Calculated properties

| formula | space group | system | theory | calculated E_g^dir [eV] | observed |
|---|---|---|---|---|---|
| HfSiO4 | Cmmm | (010) surface, 9.8 Å film | PBE0@PBE | 3.721 | - |
| Cd₄HgTe₅ | Imm2, no. 44 | (100) facet, 4.6 Å thin film | DFT (PBE) | 2.028 | bulk Cd4HgTe5 (alloy, F-43m): band gap 1.05 eV (300 K, optical transmission) |
| PbHfS3 | Pnma | (010) surface, 3.8 Å film | HSE06 hybrid DFT | 3.305 | - |
| beta-N₄Si₃ | P6₃/m, no. 176 | (0001) facet, 4.4 Å thin film | HSE06@PBE | 2.824 | bulk N4Si3 (γ, spinel, Fd-3m): band gap 5.05 eV (direct) |
| AlB2P3 | Cmc21 | (110) surface, 15.5 Å film | PBE0@PBE | 2.804 | - |
| low cristobalite (O₂Si) | - | - | HSE06 hybrid DFT | 7.421 | O2Si (P42/mnm): optical gap 8.75 eV (single crystal, 290 K, optical absorption threshold) |
| GeN₂Zn | R3m, no. 160 | (112̄0) facet, 9.5 Å thin film | DFT (PBEsol) | 0.306 | GeN2Zn (Pna21): band gap 3.4 eV (vapor-liquid-solid grown, photoluminescence) |
| HfSe₆Zr₂ | R3̄, no. 148 | freestanding sheet, number of layers: 1 | HSE06@PBE | 2.261 | - |
| Al₂As₃In | P3m1, no. 156 | (112̄0) facet, 4.1 Å thin film | DFT (PBE) | 1.930 | - |
| Na2PtH6 | Fm-3m | (110) surface, 10.2 Å film | HSE06@PBE | 4.683 | - |
| SSe₂Zn₃ | P3m1, no. 156 | - | HSE06@PBE | 2.251 | - |
| PtS₄Sn | Imma, no. 74 | (110) facet, 10.2 Å thin film | PBE0@PBE | 2.051 | - |
| thortveitite (Sc2Si2O7) | C2/m | (110) surface, 5.1 Å film | r2SCAN meta-GGA | 4.328 | - |
| Al₂As₅B₃ | C2, no. 5 | - | HSE06@PBE | 2.313 | - |
| half-Heusler LiNZn | - | (110) facet, 10.3 Å thin film | DFT (PBEsol) | 0.631 | bulk LiNZn (F-43m): band gap 1.91 eV (at an unstated temperature) |
| CdSe | - | (101̄0) thin film, roughly 11 Å in thickness, outermost Se sites occupied by Te | WC | 0.798 | - |